Simulation summary

r2SCAN+U fit to orders, Monte Carlo gives VReCl6 in P312 (transition: Néel) a Néel temperature from energy mapping of 112 K. Measurements on NaMnSb (P4/nmm) find a Néel temperature of 380 K (PbFCl type). r2SCAN+rVV10 fit to orders, Monte Carlo gives NaMnSb in P4/nmm (transition: Néel) a Néel temperature from energy mapping of 396 K. In the lab, KFeO2 (Pbca) shows a Néel temperature of 983 K. r2SCAN+U fit to orders, Monte Carlo predicts that KFeO2 in I-42d has a Néel temperature from energy mapping of 770 K. r2SCAN+U+rVV10 fit to orders, Monte Carlo predicts that rhombohedral FeCa₄O₅ in R3̄m (transition: Néel) has a Néel temperature from energy mapping of 47 K. r2SCAN+U fit to orders, Monte Carlo gives cubic tungsten trifluoride in Pm3̄m (transition: Néel) a Néel temperature from energy mapping of 309 K. r2SCAN+U+rVV10 fit to orders, Monte Carlo gives tetragonal MnNiTl₂Cl₆ in P4/mmm a Néel temperature from energy mapping of 249 K. r2SCAN+U fit to orders, Monte Carlo gives orthorhombic Cr₂ScK₄F₁₂ in Fdd2 (transition: Néel) a Néel temperature from energy mapping of 58 K. As measured, LiMnO2 (Pmmn) has a Néel temperature of 261.5 K (by neutron diffraction, on a powder). r2SCAN+U fit to orders, Monte Carlo gives tetragonal lithium manganese(III) oxide in I4₁/a (transition: Néel) a Néel temperature from energy mapping of 85 K. r2SCAN+U fit to orders, Monte Carlo gives orthorhombic CoNiKF₆ in Pmmm a Néel temperature from energy mapping of 360 K. When MnO (Fm-3m) is measured, the Néel temperature is 120 K (powder, approximate, polarized neutron diffraction). r2SCAN+U fit to orders, Monte Carlo predicts that MnO in P63/mmc (transition: Néel) has a Néel temperature from energy mapping of 150 K. r2SCAN+U+rVV10 fit to orders, Monte Carlo gives tetragonal NiMgO₂ in P4/mmm a Néel temperature from energy mapping of 355 K. r2SCAN+U fit to orders, Monte Carlo predicts that rhombohedral TcNiO₃ in R3̄ (transition: Néel) has a Néel temperature from energy mapping of 552 K. r2SCAN+U fit to orders, Monte Carlo predicts that trigonal TiFeCsO₄ in P321 (transition: Néel) has a Néel temperature from energy mapping of 421 K. As measured, BiFeO3 (R3c) has a Néel temperature of 648 K. r2SCAN+U fit to orders, Monte Carlo gives rhombohedral bismuth ferrite (transition: Néel) a Néel temperature from energy mapping of 544 K. r2SCAN+U+rVV10 fit to orders, Monte Carlo gives Ca4CoO5 in R-3m (transition: Néel) a Néel temperature from energy mapping of 40 K. In experiments on MnS (Fm-3m), the Néel temperature is 150 K (by neutron diffraction). r2SCAN+rVV10 fit to orders, Monte Carlo predicts that tetragonal manganese sulfide in P4₂/mnm has a Néel temperature from energy mapping of 242 K.